Calculated properties

* B1 In1 P1 Sb1 in P3m1: PBEsol ρ 5.383 g/cm³, mean nearest-neighbour (NN) spacing 2.198 Å, a 3.877 Å, length of lattice vector c 6.598 Å, In-site bond length averaged over the 3 nearest neighbours 2.484 Å
* Heusler TiFe2Sn in Fm-3m: r2SCAN ρ 8.580 g/cm³, mean nearest-neighbour (NN) spacing 2.596 Å, a 5.995 Å, Fe-site bond length averaged over the 8 nearest neighbours 2.596 Å; vs observed: a = 6.062 Å (polycrystal, 95.68% dense, 295 K, powder X-ray diffraction)
* A15 V3Sn in Pm-3n: PBEsol ρ 7.664 g/cm³, mean nearest-neighbour (NN) spacing 2.522 Å, a 4.900 Å, Sn-site bond length averaged over the 12 nearest neighbours 2.739 Å; vs observed: a = 4.96 Å (beta-W type, polycrystal, X-ray diffraction)
* titanium(II) fluoride (TiF2) in Fm-3m: PBEsol ρ 4.306 g/cm³, mean nearest-neighbour (NN) spacing 2.207 Å, a 5.098 Å, F-site bond length averaged over the 4 nearest neighbours 2.207 Å; vs observed: a = 5.156 Å (fluorite); TiF2 (phase not stated): density 3.79 g/cm³ (powder, 298 K)